DFT results

1. PtGeTe (space group Pca21): HSE03 theoretical minimum direct band gap 0.738 eV
2. Cs2TlCl5 (space group I4mm), (100) surface, 11.6 Å film: GW (G0W0@r2SCAN) theoretical minimum direct band gap 5.740 eV
3. Ta2SnO6 (space group C2/m), (010) surface, 7.7 Å film: hybrid DFT (HSE06) theoretical minimum direct band gap 3.680 eV
4. tetragonal GaCd₂AgS₄ (space group I4̄2m), (100) surface, 11.5 Å slab: HSE12 theoretical minimum direct band gap 2.628 eV [experiment: bulk GaCd2AgS4 (Pmn21): band gap 2.28 eV (single crystal, 297 K, optical absorption edge)]
5. MgHgZnS3 (space group Imm2): SCAN theoretical minimum direct band gap 1.560 eV
6. tetragonal Ga₅P₄Sb (space group I4̄), (100) surface, 8.8 Å slab: HSE12s+SOC theoretical minimum direct band gap 1.635 eV
7. cubic HgSr₂Ge (space group Fm3̄m), (110) surface, 10.9 Å slab: hybrid DFT (HSE06) theoretical minimum direct band gap 0.460 eV
8. monoclinic KRbSe₅ (space group Cm), (010) surface, 12.6 Å slab: HISS theoretical minimum direct band gap 1.900 eV
9. SbAlTe3 (space group P-1), (100) surface, 8.1 Å film: hybrid DFT (HSE06) theoretical minimum direct band gap 1.777 eV
10. monoclinic SnZrS₄ (space group C2/m): HSE06+D3(BJ) theoretical minimum direct band gap 2.064 eV
11. NbS3-I (space group P-1): HSE06+D3 theoretical minimum direct band gap 1.476 eV [experiment: NbS3 (type II, P21/m): band gap 0.38 eV (Peierls (CDW) gap 2Δ, below the Peierls transition, resistivity)]
12. monoclinic BiMgS₂Br (space group C2/m), (100) surface, 18.9 Å slab: hybrid DFT (HSE06) theoretical minimum direct band gap 2.096 eV
13. CdK₂GeSe₄, (100) surface slab, roughly 8 angstroms thick, using the ordered phase's crystallographic axes: hybrid DFT (HSE06) theoretical minimum direct band gap 2.543 eV
14. BiAs3Se6 (space group P21/m), (100) surface, 21.9 Å film: HISS theoretical minimum direct band gap 1.107 eV
15. CaTiN2 (space group Pmmn): hybrid DFT (HSE06) theoretical minimum direct band gap 1.914 eV
16. tetragonal SnCdK₂S₄ (space group I4̄), (100) surface, 10.9 Å slab: HISS theoretical minimum direct band gap 3.383 eV
17. trigonal HgCdSSe (space group P3m1), (112̄0) surface, 8.5 Å slab: PBEsol+D3(BJ) theoretical minimum direct band gap 1.240 eV
18. orthorhombic BaRbBr₃ (space group Pmmn), (100) surface, 4.9 Å slab: hybrid DFT (HSE06) theoretical minimum direct band gap 5.150 eV
19. monoclinic SnHf₂S₅Se (space group Cm): r2SCAN+D3(BJ) theoretical minimum direct band gap 1.381 eV
20. orthorhombic Hg₂CdS₃ (space group Cmc2₁), (100) surface, 12.4 Å slab: hybrid DFT (HSE06) theoretical minimum direct band gap 1.946 eV
21. Mg2CdZnSe4 (space group Cm), (010) surface, 6.3 Å film: HISS theoretical minimum direct band gap 3.631 eV
22. monoclinic AuK₅Cl₄ (space group C2/m): hybrid DFT (HSE06) theoretical minimum direct band gap 3.936 eV
23. LaSF (space group P-6m2), (11-20) surface, 16.4 Å film: hybrid DFT (HSE06) theoretical minimum direct band gap 2.730 eV [experiment: bulk LaSF (tetragonal, PbFCl type, P4/nmm): optical gap 3.0 eV (diffuse reflectance)]
24. monoclinic Mo₂WS₅Te (space group Cm): HSE06+D3(BJ) theoretical minimum direct band gap 2.009 eV, hole eff. mass (directional harmonic avg.) 0.789 m_0